Calculated properties

rhombohedral ScIn2GaO6 in R3, (0001) plane strained biaxially by -3.6% | DFT (PBE) | strain energy E_s: 33.86 meV atom⁻¹ | average in-plane stress (tensile positive): -12.82 GPa
hexagonal CuIn2GeO6 in P-6m2, (11-20) plane strained biaxially by -3% | DFT (LDA) | DOS within ~0.2 eV of E_F: 0.155 states/eV per atom | average in-plane stress (tensile positive): -2.010 GPa
SrCaVO4 in I4mm, +6.75% shear strain between [001] and [110] | DFT (PBE) | net magnetic moment μ: 0.12 Bohr magnetons per atom
orthorhombic Sn6SSe5 in Amm2, (001) biaxial strain, ε_∥ = -3%, ε_⊥ = 0 | rev-vdW-DF2 | average nearest-neighbor distance: 2.742 angstrom | shortest Sn nearest-neighbour distance: 2.631 angstrom | longest Sn bond length in the first coordination shell: 2.962 angstrom
tetragonal Zn4ZrN2As2 in P4/mmm | DFT (PBEsol) (remark: without LO-TO splitting) | top zone-centre optical mode: 549 1/cm
TiMo3Se3Te5 in P3m1, +3% biaxial strain in the (0001) plane, other dimensions held | rev-vdW-DF2 | DOS within ~0.4 eV of E_F: 0.269 states/eV per atom | average in-plane stress (tensile positive): 4.276 GPa
tetragonal ordered Zr0.5Hf0.5O2 in P4/mmm, at 15 GPa | DFT (PBEsol) | cell length a: 3.512 angstrom | lattice constant c: 4.967 angstrom | D_calc: 9.042 g/cm³ | average nearest-neighbor distance: 2.149 angstrom | shortest Zr nearest-neighbour distance: 2.154 angstrom | longest Zr bond length in the first coordination shell: 2.154 angstrom
rock-salt VC | PET-OMAD-S (machine-learned potential) | cell volume per atom: 8.7 Å³ per atom; vs experiment: volume 9.14 Å³/atom (diffraction)
tetragonal YInN2 in P4/mmm, at 3 GPa | DFT (PBE) | Hill-averaged shear modulus G_H: 104.1 GPa | aggregate Young's modulus Y (VRH): 257.8 GPa | elastic stiffness coefficient c11: 313.8 GPa | elastic stiffness coefficient c12: 79.26 GPa | elastic stiffness coefficient c13: 100.5 GPa | elastic stiffness coefficient c33: 290.8 GPa
monoclinic Zr3Si3N8 in C2 | mBJ (remark: doubtful) | directionally averaged hole effective mass (harmonic mean): 1.681 m0
brookite TiO2 in Pbca, -0.5% [010] uniaxial strain | Buckingham (force field) | strain energy E_s: 0.106 meV atom⁻¹ | uniaxial normal stress (compression negative): -0.522 GPa
monoclinic MoReTe4 in Cm | DFT (PBEsol) (remark: doubtful: it includes the strain energy of another functional's geometry) | formation energy: -0.02 eV atom⁻¹